Co6Nb4Ta3 (R-3m, rhombohedral) by DFT-PBEsol -> heat of formation -0.3 eV atom⁻¹
MgCa4SrSe6 (C2/m, monoclinic) by DSH -> calculated bandgap 3.7 eV
TiCuAl2 (P4/mmm) by mBEEF -> heat of formation -0.4 eV atom⁻¹
W6Nb (C2/m, monoclinic) by DFT (LDA) -> calculated bandgap 0.0 eV
PbPd2 (P6_3/mmc, hexagonal) by WC (remark: doubtful: the average over energy may be far from the value at the Fermi level itself, and can even change the other way) -> density of states N(E) averaged over approximately E_F ± 0.2 eV 0.520 states/eV per atom
epsilon-tellurium tetraiodide, (001) plane strained biaxially by +1.2% by SevenNet-0+D3(BJ) (machine-learned potential) -> average volume per atom 41 Å³ per atom
CoCeGeH (P4/nmm, tetragonal), (110) plane strained biaxially by -0.8% by DFT-r2SCAN -> a-axis lattice constant 3.963 Å, lattice parameter c 7.366 Å, density 7.830 g/cm3, mean NN distance 2.358 Å, minimum first-shell distance around Co 2.346 Å, maximum distance from Co to its first-shell neighbors 2.346 Å [experimental value: unstrained CoCeGeH (P4/nmm): a = 4.04, c = 7.735 Å]
PtNi3Rh4Ge4 (P-43m, cubic), P = 9 GPa by r2SCAN+SOC -> average volume per atom 14 Å³ per atom
vanadium ditelluride (Pa-3, cubic) by DFT (LDA) -> net magnetic moment μ 0.9 μB/atom
Ag5Sc (C2/m, monoclinic) by DFT-r2SCAN -> compression modulus 97 GPa
C4H9N7 (P21/m), at 8 GPa by rVV10 (remark: doubtful) -> hole effective mass (harmonic mean over directions) 4.373 m0
C4H5F3O3 (P-1, triclinic) by HSE06+D3 (remark: doubtful: two programs disagree under rVV10) -> average volume per atom 10 Å³ per atom [experimental value: volume = 9.98 Å³/atom (100 K, diffraction)]
FeTi4Zr2As2 (Amm2, orthorhombic) by DFT-r2SCAN -> heat of formation -0.6 eV atom⁻¹
ordered AgCd0.5Mg1.5GaS4 (P1, triclinic), P = 8 GPa by PET-OMAD-S (machine-learned potential) -> average volume per atom 20 Å³ per atom
Cu3Sn (I4/mmm) by HISS -> average volume per atom 14 Å³ per atom [experimental value: Cu3Sn (Cmcm): volume = 14.29 Å³/atom (293 K, diffraction)]
SnFeMnV (F-43m, cubic) by DFT-PBEsol -> density 9.054 g/cm3, mean NN distance 2.556 Å, a-axis lattice constant 5.903 Å, average distance from the Sn site to its 8 nearest neighbors 2.556 Å
Mo3Zr (Fm-3m, cubic) by EAM (force field) -> compression modulus 234 GPa
Pb5In7 (Pmm2, orthorhombic), (001) plane strained biaxially by +2.25% by r2SCAN+SOC (remark: doubtful) -> elastic strain energy 3.312 meV per atom
TlPbI3 (Cmcm), +3.6% biaxial strain in the (001) plane by DFT-r2SCAN -> a-axis lattice constant 4.829 Å, unit-cell parameter b 15.78 Å, lattice parameter c 11.59 Å, density 5.957 g/cm3, mean NN distance 3.306 Å, minimum first-shell distance around Pb 3.219 Å [experimental value: TlPbI3 (Cmcm): a = 4.625, b = 14.885, c = 11.857 Å (diffraction, on the paper's own axes); unstrained TlPbI3 (Cmcm): density = 6.44 g/cm³ (X-ray density from unit cell)]
In2KTlO2 (Cm, monoclinic) by DFT-r2SCAN -> minimum first-shell distance around Tl 3.000 Å, maximum distance from Tl to its first-shell neighbors 3.855 Å
Li2RbCsSiO4 (P-1, triclinic) by DFT-PBEsol -> hole effective mass (harmonic mean over directions) 3.596 m0
CdIn2Zr5 (I4/mmm, tetragonal) by DFT-PBEsol -> density of states N(E) averaged over approximately E_F ± 0.2 eV 0.791 states/eV per atom
InPd2Pt (P4/mmm, tetragonal) by DFT-PBEsol -> compression modulus 191 GPa
HfV2N (Cmmm) by SevenNet-l3i5 (machine-learned potential) (remark: without LO-TO splitting) -> highest phonon wavenumber at q = 0 (without LO–TO splitting) 558 1/cm
Ge3SeTe2 (P3m1, trigonal) by rev-vdW-DF2 -> average volume per atom 26 Å³ per atom
zirconium monosulfide (F-43m, cubic) by GFN1-xTB (tight binding) -> density of states N(E) averaged over approximately E_F ± 0.2 eV 5.159 states/eV per atom, Fermi-surface average of v_F 0.533 10⁵ m/s, relative energy vs. the P4/nmm polymorph 25.93 meV per atom
Ta2GaC MAX phase (P63/mmc), +1% biaxial strain in the (0001) plane by DFT-r2SCAN -> a-axis lattice constant 3.139 Å, lattice parameter c 13.44 Å, density 12.85 g/cm3, mean NN distance 2.339 Å, minimum first-shell distance around C 2.184 Å, maximum distance from C to its first-shell neighbors 2.184 Å [experimental value: unstrained Ta2GaC (P63/mmc): a = 3.104, c = 13.57 Å (cell quoted from ICSD 617926), density = 13.05 g/cm³ (theoretical density from lattice parameters)]
Ni7Rh (Fm-3m, cubic), (001) plane strained biaxially by -0.8% by DFT (LDA) -> elastic strain energy 1.357 meV per atom, mean biaxial stress (tension positive) -2.582 GPa
RuCu3Ti2 (Cmmm, orthorhombic) by DFT-HSE06 -> average volume per atom 14 Å³ per atom
Ni2RhW (P4/mmm, tetragonal), using the TaRhNi2 cell parameters by PET-OMat-S (machine-learned potential) -> shear modulus (VRH average) 72.62 GPa, Young's modulus (Voigt–Reuss–Hill average) 196.6 GPa, stiffness matrix element C11 311.4 GPa, stiffness matrix element C12 208.9 GPa, stiffness matrix element C13 178.1 GPa, stiffness matrix element C33 270.7 GPa
AlPd2Pt (Fmmm, orthorhombic), under uniaxial strain of +1% in the [100] direction by DFT-PBEsol -> density of states N(E) averaged over approximately E_F ± 0.2 eV 0.550 states/eV per atom, elastic strain energy 0.052 meV per atom, uniaxial tensile stress (negative in compression) 0.338 GPa
Hg3PbTeSe3 (Cm, monoclinic) by DFT-PBEsol (remark: doubtful) -> hole effective mass (harmonic mean over directions) 0.398 m0